1. Na3AgO (space group Pm-3m, cubic): LDA (remark: without LO-TO splitting) top zone-centre optical mode 378 1/cm
2. Hf3GeO8 (space group Pmmm, orthorhombic): PET-MAD-S 1.6 (machine-learned potential) volume per atom 11.8 Å³/atom
3. CoNiCu2 (space group R-3m, rhombohedral): EAM (force field) elastic stiffness c44 58.28 GPa, VRH Poisson's ratio 0.293, polycrystalline P-wave velocity 5.099 km/s, transverse elastic wave velocity in the polycrystal 2.760 km/s, θ_D from elastic constants 407.7 K
4. Fe2Co3Pt3 (space group P4mm, tetragonal): PET-OMat-S (machine-learned potential) (remark: without LO-TO splitting) top zone-centre optical mode 241 1/cm
5. Mg2SnBr6, sheet: HSE03 EA 3.14 eV
6. NaBiTi2O6 (space group P4mm), +1% biaxial strain in the (001) plane: LDA unit-cell edge length a 5.437 Å, unit cell dimension c 3.973 Å, mass per unit volume 5.991 g/cm^3, mean distance to the closest neighbouring atom 1.961 Å, minimum distance from Na to its nearest neighbors 2.458 Å, first-shell Na bond distance (max.) 2.756 Å [lab value: unstrained Na0.5Bi0.5TiO3 (alloy, rhombohedral perovskite, R3c): density 6.01 g/cm³ (ceramic, X-ray density, powder XRD Rietveld)]
7. cubic perovskite lead metastannate: PBE0@PBE theoretical minimum direct band gap 5.121 eV [lab value: PbSnO3 (Fd-3m): band gap 2.8 eV (powder, UV-vis diffuse reflectance)]
8. Nb4NiSi (space group P4/mcc, tetragonal): PBE unit-cell edge length a 6.251 Å, unit cell dimension c 4.972 Å
9. Sn4SiGe3 (space group Cm, monoclinic), biaxial ε_∥ = +3%, (001) plane: r²SCAN volume per atom 29.6 Å³/atom
10. diamond (carbon): MS2 volume per atom 5.6 Å³/atom [lab value: volume 5.67 Å³/atom (diffraction)]
11. copper monofluoride (CuF) (space group Fm-3m, cubic): PBEsol density of electronic states g(E) within roughly 0.2 eV on either side of the Fermi level 1.082 states/eV per atom, Fermi velocity averaged over the Fermi surface 1.575 10⁵ m/s
12. Au4InBi (space group P-6m2): PBEsol mass per unit volume 15.30 g/cm^3, mean distance to the closest neighbouring atom 2.827 Å, unit-cell edge length a 4.901 Å, unit cell dimension c 5.800 Å, avg. 1NN shell distance (Au site) 3.016 Å